Q: What does PBE+D4 give for the (110) facet of gallium(III) phosphide (GaP) (d_slab = 11.5 Å)?
A: The E_vac − E_VBM is 5.30 eV.
Experimentally, it has an ionisation energy of 5.95 eV ((110) face).

Task: estimate the r²SCAN+D3(BJ)-ATM result for the (11-20) facet of lithium niobite (LiNbO2) (P6_3/mmc) (d_slab = 5.7 Å).
Answer: calculated direct gap Eg,dir 0.204 eV

Task: estimate the DFT (PBE) result for Zr2SnSiO8 (I-4m2).
Answer: a-axis length 6.803 Å and c-axis length 6.438 Å

Q: What does AM05 give for the NiCuAl (010) surface (Cm) (d_slab = 5.5 Å)?
A: The workfunction is 4.06 eV.

Task: estimate the PBE+D3(BJ) result for a bromine substitutional on sulfur (BrS) (site 3 of 5) in Ta2Mo2S5Te3 (Cm) (1 out of 10).
Answer: a-axis length 26.52 Å, lattice parameter b 3.271 Å, c-axis length 5.814 Å, ⟨d⟩ from the doped site to its 3 NNs 2.644 Å and change in average atomic volume 1.570 %

Task: estimate the r2SCAN meta-GGA result for Mg2SnZnO4 (Cmmm) (remark: doubtful: the cell and its end members may not have kept one structure).
Answer: enthalpy of mixing ΔH_mix from the Cmmm end members Mg3ZnO4 and Sn3ZnO4 187.9 meV atom⁻¹

Task: estimate the DFT-LDA result for a neutral Ru vacancy (site 1 of 2) in TiRu2IrO8 (Cmm2) (24-atom cell, from the pure elements).
Answer: ΔEf 4.18 eV

Task: estimate the DFT-LDA result for the (010) surface of Ta2AsP (Imm2) (8.4 Å film).
Answer: surface energy per unit area 3.04 J/m2

Task: estimate the DFT-LDA result for the (010) surface of CsRbSiBrI5 (Imm2) (7.9 Å film).
Answer: CBM depth below vacuum 5.31 eV

Q: What does DFT (PBEsol) give for ordered Sn0.2Ge0.8Te (Cm)?
A: The a-axis length is 7.421 Å, the lattice parameter b is 4.206 Å and the c-axis length is 17.42 Å.

Q: What does PET-MAD-S 1.6 (machine-learned potential) give for an aluminum substitutional on silicon (AlSi) (site 2 of 2) in WSiC2 (P3m1) (1 out of 8)?
A: The substitution energy is 0.50 eV.

Task: estimate the DFT (PBEsol) result for a (110)-oriented film of LaCd (around 11 angstroms thick, outermost cadmium swapped out for mercury).
Answer: average nearest-neighbor distance 3.246 Å, thickness between the outermost atoms 8.269 Å and substituent–host NN distance in the slab 3.257 Å

Task: estimate the DFT (PBE) result for a sulfur substitutional on phosphorus (SP) (next to 1 Al and 3 In) in In2AlP2As (P3m1) (1 out of 8).
Answer: a-axis length 4.173 Å, c-axis length 10.20 Å and ⟨d⟩ from the doped site to its 4 NNs 2.601 Å

Q: What does PET-OMat-S (machine-learned potential) give for the Al3AsSb2 (010) surface (Imm2) (d_slab = 12.7 Å)?
A: The surface energy per unit area is 0.54 J/m2.

Task: estimate the rev-vdW-DF2 result for a 2D form of Ge2PbC3 (P3m1) (1-layer-thick film).
Answer: average nearest-neighbor distance 1.962 Å, thickness between the outermost atoms 7.624 Å and a-axis length 2.999 Å

Task: estimate the DFT (PBE) result for GaAl2 (C2/m).
Answer: ΔEf 0.03 eV per atom

Q: What does HSE06 hybrid DFT give for a mercury substitutional on cadmium (HgCd) (site 1 of 2) in Cd2ZnTe3 (P3m1) (1 out of 8)?
A: The calculated widest band gap in the vicinity of the Fermi level is 1.476 eV and the calculated gap between the highest occupied and lowest unoccupied levels is 1.476 eV.

Q: What does DFT (PBEsol) give for LaSc (Pmma)?
A: The electronic DOS in a window of about ±0.4 eV centered on the Fermi energy is 1.397 states/eV per atom and the maximum zone-centre vibrational frequency of the computational cell is 172.8 cm^-1.

Task: estimate the DFT (PBE) result for the (110) surface of Ti2GeSi3 (C2221) (11.9 Å film).
Answer: workfunction 4.59 eV

Task: estimate the AM05 result for CuZn2GaS4 (I-42m).
Answer: calculated widest band gap in the vicinity of the Fermi level 1.328 eV and calculated gap between the highest occupied and lowest unoccupied levels 1.328 eV

Q: What does revPBE give for the TiV3Al2C2 (11-20) surface (P3m1) (d_slab = 7.3 Å) (remark: doubtful: it includes the strain energy of another functional's geometry)?
A: The surface energy per unit area is 2.70 J/m2.

Q: What does DFT (PBEsol) give for a (010)-oriented film of ordered PtGe0.5Si0.5 (about 12 Å thick, orientation given in the ordered crystal's axes, with palladium in place of the outermost germanium)?
A: The average nearest-neighbor distance is 2.376 Å, the thickness between the outermost atoms is 10.51 Å and the substituent–host NN distance in the slab is 2.415 Å.

Task: estimate the DFT (PBEsol) result for TiIrO4 (Cmmm).
Answer: electronic DOS in a window of about ±0.4 eV centered on the Fermi energy 0.367 states/eV per atom

Task: estimate the DFT (PBEsol) result for Ru3Co (Imm2).
Answer: calculated E_gap 0.00 eV

Task: estimate the DFT (PBEsol) result for ruthenium diboride (RuB2) (Pmmn).
Answer: electronic DOS in a window of about ±0.4 eV centered on the Fermi energy 0.256 states/eV per atom

Task: estimate the PBE+U result for a gallium substitutional on silicon (GaSi) in γ-nickel(II) orthosilicate (x_Ga = 25%).
Answer: cell spin magnetic moment 15 μ_B and maximum atom-resolved spin moment 1.716 μ_B

Task: estimate the PBE0@PBE result for a tungsten substitutional on aluminum (WAl) in sapphire (aluminium oxide) (1 out of 16) (remark: doubtful).
Answer: calculated widest band gap in the vicinity of the Fermi level 4.073 eV
As measured, undoped Al2O3 (α, R-3c) has a band gap of 8.8 eV (300 K).

Q: What does PBEsol+D3(BJ) give for a neutral indium vacancy (VIn) in rocksalt indium(III) nitride (In-rich limit, 32-atom supercell) (remark: doubtful: it includes the strain energy of another functional's geometry)?
A: The ΔEf is 4.56 eV.

Task: estimate the DFT (PBEsol) result for Si2P2S (Cmc2_1).
Answer: a-axis length 10.59 Å, lattice parameter b 6.263 Å, c-axis length 5.902 Å, ρ_calc 2.549 g cm⁻³, average nearest-neighbor distance 2.198 Å and shortest interatomic distance d_min 2.164 Å

Task: estimate the PBE+D3(BJ) result for an arsenic substitutional on tellurium (AsTe) (next to 3 W) in WMoS3Te (P3m1) (x_As = 16.7%) (remark: doubtful).
Answer: cell spin magnetic moment 0.254 μ_B and maximum atom-resolved spin moment 0.044 μ_B

Q: What does DFT (PBE) give for Ni2AuAg (C2/m)?
A: The shortest interatomic distance d_min is 2.682 Å.

Task: estimate the mBJ result for an indium substitutional on lead (InPb) (5-fold site) in lanarkite (Pb2SO5) (x_In = 25%).
Answer: calculated gap between the highest occupied and lowest unoccupied levels 2.533 eV